Computed values

LDA predicts that SrMgSe2 (R-3m, #166) has an E_f of -1.66 eV atom⁻¹.
HSE06 predicts that MgO (Fm-3m) (+0.75% uniaxial strain along [111]) has a theoretical minimum direct band gap of 6.548 eV. In the lab, unstrained MgO (Fm-3m) shows a band gap of 7.8 eV.